Compound & Symmetry & System & Method & Result & measured \\
\hline
C$_{10}$H$_6$Ga$_2$F$_4$N$_4$ & C2/m, monoclinic & -1.5% [001] uniaxial strain & rVV10 & strain energy per atom 0.040 meV/atom; uniaxial stress (tension positive) -0.079 GPa & - \\
Si & P43212 & - & DFT-LDA & V/N 18 Å3/atom & Si (Fd-3m): volume 20.02 Å³/atom (diffraction) \\